First-principles data

Q: What does MACE-MPA-0 (machine-learned potential) give for orthorhombic Hg$_{4}$STe$_{2}$Se (#25) (remark: without LO-TO splitting)?
A: The top optical phonon is 215 cm⁻¹.

Q: What does r2SCAN meta-GGA give for orthorhombic Al$_{6}$Cu$_{3}$IrRu$_{4}$ (#38) (+1.5% biaxial strain in the (001) plane, other dimensions held)?
A: The mean distance to the nearest neighbour is 2.545 Å, the shortest distance from Al to its first shell of neighbours is 2.453 Å and the longest distance from Al to its first shell of neighbours is 3.228 Å.

Task: estimate the rigid-ion Morse (force field) result for CoNi5O6 (P-3m1).
Answer: elastic constant C44 109.7 GPa

Experiment gives MgO (Fm-3m) a band gap of 7.8 eV.
Task: estimate the GW (G0W0@PBE) result for cubic MgO (#225).
Answer: theoretical smallest direct gap 6.885 eV